Simulation summary

PBE run on Ba₂TiPbO₆ in P4/mmm, tetragonal finished: V/N = 14.6 A^3/atom
CHGNet 0.3.0 (machine-learned potential) run on PbSnO₃ in Amm2, orthorhombic finished: V/N = 14.3 A^3/atom [lab value: PbSnO3 (Fd-3m): volume 15.39 Å³/atom (diffraction)]
PBE run on Sc₅Mn₂Cd₄ in Pbam, orthorhombic finished: V/N = 20.6 A^3/atom
WC run on Zn2ScAl3O8 in R-3m finished: V/N = 10.1 A^3/atom
PBE run on BaSrHfTiO₆ in F4̄3m, cubic finished: V/N = 13.6 A^3/atom
r²SCAN run on SnSi₄Ge₅ in I4̄, tetragonal, +1.6% uniaxial strain along [001] finished: V/N = 22.7 A^3/atom
PBEsol run on Cd₈S₃Te₅ in P3m1, trigonal finished: V/N = 30.5 A^3/atom
PBEsol run on Bi₂Al₄O₉ in Pbam, orthorhombic, +1% biaxial strain in the (001) plane finished: V/N = 12.1 A^3/atom [lab value: unstrained Bi2Al4O9 (Pbam): volume 11.87 Å³/atom (diffraction)]
PBEsol run on Hf3Ti2N5 in R-3m finished: V/N = 10.6 A^3/atom
PBE+D3(BJ) run on SnSeTe in P3m1, trigonal, +1% biaxial strain in the (0001) plane finished: V/N = 27.1 A^3/atom
r²SCAN run on Mo₂Ru₃ in P3̄m1, trigonal finished: V/N = 14.5 A^3/atom
MACE-MPA-0 (machine-learned potential) run on Li₃BIn in Pm3̄m, cubic finished: V/N = 16.3 A^3/atom